Task: estimate the MACE-MPA-0 (machine-learned potential) result for MoSi3C4 (space group Fmm2) (Aem2 order).
Answer: volume per atom 11.3 Å3/atom

Measurements on C9H6FeO8 (P-1) at ambient pressure find a volume of 11.81 Å³/atom (100 K, diffraction).
Task: estimate the HSE06+D3(BJ) result for C9H6FeO8 (space group P-1) (at 0.5 gigapascals).
Answer: volume per atom 11.3 Å3/atom

Q: What does DFT-r2SCAN give for Hf3Ru (space group Pm-3n)?
A: The volume per atom is 19.1 Å3/atom.

Q: What does MACE-MPA-0 (machine-learned potential) give for Mn2S3 (space group R-3c)?
A: The volume per atom is 16.3 Å3/atom.

Experimentally, Ni2B (I4/mcm) has a volume of 8.82 Å³/atom (diffraction).
Task: estimate the mBEEF result for Ni2B (space group I4/mcm).
Answer: volume per atom 8.4 Å3/atom

Q: What does DFT-r2SCAN give for Co6SnTeSe (space group I4mm) (spin-unpolarized)?
A: The volume per atom is 13.8 Å3/atom.

In the lab, MnNi3 (Pm-3m) shows a volume of 11.60 Å³/atom (diffraction).
Task: estimate the DFT-PBEsol result for MnNi3 (space group Pmmn).
Answer: volume per atom 10.8 Å3/atom

In experiments on Cu2CdSiS4 (Pmn21) at ambient pressure, the volume is 19.24 Å³/atom (diffraction).
Task: estimate the DFT-HSE06 result for wurtz-stannite Cu2CdSiS4 (at 5 gigapascals).
Answer: volume per atom 18.3 Å3/atom

Q: What does DFT-r2SCAN give for Pd5AuAgIn5 (space group Cm) (-0.5% biaxial strain in the (100) plane)?
A: The volume per atom is 20.4 Å3/atom.

Task: estimate the DFT-r2SCAN result for Ni3In (space group P63/mmc) (at 12 GPa).
Answer: volume per atom 11.9 Å3/atom

Task: estimate the EAM (force field) result for NiCuPt (space group Imma) (at 4.5 gigapascals).
Answer: volume per atom 11.8 Å3/atom

Task: estimate the DFT-HSE06 result for chalcopyrite CdGeAs2 (at 1 gigapascals).
Answer: volume per atom 24.9 Å3/atom

Task: estimate the DFT-r2SCAN result for Ta3W13 (space group Amm2).
Answer: volume per atom 16.3 Å3/atom

Task: estimate the DFT-r2SCAN result for Zn3Al3Si2TaO14 (space group P321).
Answer: volume per atom 10.6 Å3/atom

Task: estimate the DFT-PBEsol result for Pb2MgSe3 (space group Immm) (+3% biaxial strain in the (001) plane).
Answer: volume per atom 26.8 Å3/atom

As measured, Ni2CuSn (Fm-3m) has a volume of 13.05 Å³/atom (diffraction).
Q: What does DFT-PBEsol give for Ni2CuSn (space group Amm2)?
A: The volume per atom is 12.8 Å3/atom.

Task: estimate the MACE-MPA-0 (machine-learned potential) result for Co3Pd2Ge3 (space group P3m1).
Answer: volume per atom 13.7 Å3/atom

Q: What does AM05 give for RhIn2 (space group Fm-3m)?
A: The volume per atom is 20.7 Å3/atom.

Task: estimate the HISS result for Gd4BiSbC4 (space group P4/mmm).
Answer: volume per atom 20.6 Å3/atom

Task: estimate the SevenNet-0 (machine-learned potential) result for NbMo2CrN4 (space group P3m1) (ordering with P3m1 symmetry, 14% of pairs unlike).
Answer: volume per atom 10.1 Å3/atom

Task: estimate the DFT-PBEsol result for Sn8Ge7Si (space group P3m1) (ε_biax = +1% in the (11-20) plane).
Answer: volume per atom 28.7 Å3/atom

Task: estimate the SevenNet-l3i5+D3(BJ) (machine-learned potential) result for Hf2SnS4Se2 (space group P3m1).
Answer: volume per atom 22.9 Å3/atom

Q: What does r2SCAN+rVV10 give for YNi2Ge2 (space group P4/nmm)?
A: The volume per atom is 15.6 Å3/atom.

Q: What does DFT-PBEsol give for Eu2H3Br (space group P-3m1)?
A: The volume per atom is 15.6 Å3/atom.